compound; symmetry; case; experimental value; functional; remark; result
tetragonal Ge1 Si1 W1; I4mm; -; -; DFT-PBEsol; -; elastic-constant Debye temperature TD 525.9 K
gray As; R-3m; optimized at 2 GPa from an initial R-3m cell; As (R-3m) at ambient pressure: volume 21.30 Å³/atom (4 K, diffraction); optB88-vdW; -; cell volume per atom 22.8 A^3/atom
hcp Mg; P6₃/mmc; -; -; LAK; -; density of electronic states g(E) within roughly 0.2 eV on either side of the Fermi level 0.334 states/eV per atom
tetragonal O12 Se1 Te3; P4/m; at 2.5 GPa; -; DFT-PBEsol; -; cell volume per atom 12.2 A^3/atom
cubic GaSb; -; in the GaBi lattice; unstrained GaSb (F-43m): longitudinal speed of sound 4.26 km/s (298 K), transverse speed of sound 2.52 km/s, Debye temperature 267 K; DFT-PBEsol; -; "isotropic aggregate VP 3.625 km s⁻¹; polycrystalline shear wave velocity 2.318 km s⁻¹; elastic-constant Debye temperature TD 239.6 K"
tetragonal O4 Si1 Zr1; I-4m2; (001) in-plane biaxial strain of -1.2%; unstrained O4 Si1 Zr1 (I41/amd): volume 10.99 Å³/atom (diffraction); DFT-PBE; -; cell volume per atom 11.5 A^3/atom
CaTiO2Te; P3m1; +6.75% shear strain between [0001] and [1-100]; -; SevenNet-0 (machine-learned potential); -; "energy difference ΔE with respect to the unstrained lattice 7.998 meV/atom; shear stress τ 2.143 GPa"
trigonal C3 Pb3 Si2; P3m1; in the Ge₃Si₂C₃ lattice; -; rev-vdW-DF2; -; density of electronic states g(E) within roughly 0.2 eV on either side of the Fermi level 0.158 states/eV per atom
wurtzite AlP; P6₃mc; -; -; DFT-PBEsol; without LO-TO splitting; maximum zone-center phonon frequency (no LO-TO splitting) 434 cm-1
hexagonal C1 Cr2 N1; P-6m2; -4.5% [0001] uniaxial strain, lateral dimensions fixed; -; RPBE; -; density of electronic states g(E) within roughly 0.2 eV on either side of the Fermi level 0.451 states/eV per atom
trigonal Mo1 Se2 Te2 V1; P3m1; (0001) in-plane biaxial strain of +1.5%; -; DFT-PBEsol; -; computed bandgap energy 0.00 eV
monoclinic Ge1 O4 Si1; P2₁; ε_biax = +3% in the (001) plane, all other strains zero; -; PW91; -; electron effective mass 0.70 m_0